Formula, Symmetry, System, Method, Remark, Cell volume per atom [Å^3/atom], expt.
ordered ZrSi1.75Ge0.25, "Cm, #8", -, PET-MAD-S 1.6 (machine-learned potential), -, 17.0, -
MnP-type PdSi, "Pnma, #62", -2% biaxial strain in the (001) plane, TM, -, 14.2, unstrained PdSi (Pnma): volume = 14.51 Å³/atom (diffraction)
Ce3GaN, "Pm-3m, #221", -, DFT (PBEsol), -, 21.6, -
MoNiAl2, "Fm-3m, #225", +2% biaxial strain in the (001) plane, HSE03, -, 13.7, -
Ta2NbV3, "R-3m, #166", -, DFT (r2SCAN), -, 15.8, -
MgCd2Te3, "P-3m1, #164", -, r2SCAN+D3(BJ), -, 27.0, -
ordered Mg0.25Cd0.75, "Pm-3m, #221", -, vdW-DF3-opt2, -, 20.9, Mg0.25Cd0.75 (P63/mmc): volume = 21.22 Å³/atom (diffraction)
CrS, "P63/mmc, #194", -, DFT-LDA, not the ground state; doubtful: it relaxed to a cell whose proportions differ from the given one's by over 8%, 11.9, volume = 14.81 Å³/atom (diffraction)